cubic CuSn2 in Fm-3m by r2SCAN -> cell length a 6.427 Å, ρ 7.529 g/cm3, mean NN distance 2.783 Å
cubic Mn2CoGe in F-43m by r2SCAN -> cell length a 5.951 Å, ρ 7.610 g/cm3, mean NN distance 2.577 Å, minimum distance from Mn to its nearest neighbors 2.577 Å, longest center-to-vertex distance in the Mn coordination polyhedron 2.577 Å [observed: a = 5.8 Å (polycrystal, powder XRD)]
orthorhombic Pb2CdSnS4 in Pmm2 by r2SCAN -> cell length a 4.073 Å, unit cell dimension b 5.854 Å, c-axis length 8.233 Å, ρ 6.545 g/cm3, mean NN distance 2.822 Å
3R-WS2 in R3m, +1% uniaxial strain along [11-20] by r2SCAN+D3(BJ) -> cell length a 3.173 Å, c-axis length 18.52 Å, ρ 7.602 g/cm3, mean NN distance 2.402 Å, minimum distance from W to its nearest neighbors 2.402 Å, longest center-to-vertex distance in the W coordination polyhedron 2.411 Å [observed: unstrained WS2 (3R, R3m): a = 3.162, c = 18.35 Å, density 7.73 g/cm³]
monoclinic CdZn3Se2Te2 in Pm, -3.6% biaxial strain in the (010) plane by HSE06 -> cell length a 7.119 Å, unit cell dimension b 4.398 Å, c-axis length 7.144 Å, ρ 5.690 g/cm3, mean NN distance 2.496 Å, minimum distance from Se to its nearest neighbors 2.418 Å
tetragonal K2PdH2 in I4/mmm by r2SCAN -> cell length a 4.099 Å, c-axis length 12.29 Å, ρ 3.002 g/cm3, mean NN distance 2.132 Å, average nearest-neighbor distance around K (CN = 5) 2.877 Å
tetragonal Al5P4As in I-4m2 by r2SCAN -> cell length a 3.898 Å, c-axis length 27.55 Å, ρ 2.647 g/cm3, mean NN distance 2.381 Å, minimum distance from As to its nearest neighbors 2.432 Å, longest center-to-vertex distance in the As coordination polyhedron 2.432 Å
monoclinic Ca3AlGa2Si2NbO14 in C2 by r2SCAN -> cell length a 13.99 Å, unit cell dimension b 8.062 Å, c-axis length 4.956 Å, ρ 3.920 g/cm3, mean NN distance 1.806 Å, interaxial angle β in the conventional cell 90.47 degrees
LaPdCuZn in R3m, -2.4% biaxial strain in the (11-20) plane by r2SCAN -> cell length a 4.306 Å, c-axis length 14.26 Å, ρ 7.960 g/cm3, mean NN distance 2.615 Å, minimum distance from Cu to its nearest neighbors 2.501 Å, longest center-to-vertex distance in the Cu coordination polyhedron 3.144 Å
trigonal Rb2LiIrI6 in P-3m1, at 4 GPa by HSE06 -> cell length a 7.568 Å, c-axis length 6.412 Å, ρ 5.909 g/cm3, mean NN distance 2.884 Å, minimum distance from Rb to its nearest neighbors 3.739 Å, longest center-to-vertex distance in the Rb coordination polyhedron 3.784 Å
CsRbTeF6 in P3 by r2SCAN -> cell length a 6.656 Å, c-axis length 4.405 Å, ρ 4.519 g/cm3, mean NN distance 2.246 Å
monoclinic KGaSe2 in C2/c by r2SCAN -> cell length a 8.440 Å, unit cell dimension b 10.71 Å, c-axis length 6.297 Å, ρ 3.654 g/cm3, mean NN distance 2.651 Å, interaxial angle β in the conventional cell 121.6 degrees
Cd2Zn3S3Se2 in R3m by HSE06 -> cell length a 4.016 Å, c-axis length 50.13 Å, ρ 4.803 g/cm3, mean NN distance 2.436 Å
rock-salt NaBr by r2SCAN -> cell length a 5.919 Å, ρ 3.296 g/cm3, mean NN distance 2.959 Å, average nearest-neighbor distance around Br (CN = 6) 2.959 Å [observed: a = 5.97 Å (rock-salt, 298 K), density 3.205 g/cm³]
tetragonal MgZnS2 in I-42d, +2% uniaxial strain along [110] by HSE06 -> cell length a 5.611 Å, c-axis length 10.90 Å, ρ 2.977 g/cm3, mean NN distance 2.381 Å, minimum distance from S to its nearest neighbors 2.359 Å, longest center-to-vertex distance in the S coordination polyhedron 2.457 Å
trigonal InAl3SbAs3 in P3m1 by HSE06 -> cell length a 4.168 Å, c-axis length 13.71 Å, ρ 4.364 g/cm3, mean NN distance 2.502 Å, minimum distance from Al to its nearest neighbors 2.460 Å, longest center-to-vertex distance in the Al coordination polyhedron 2.604 Å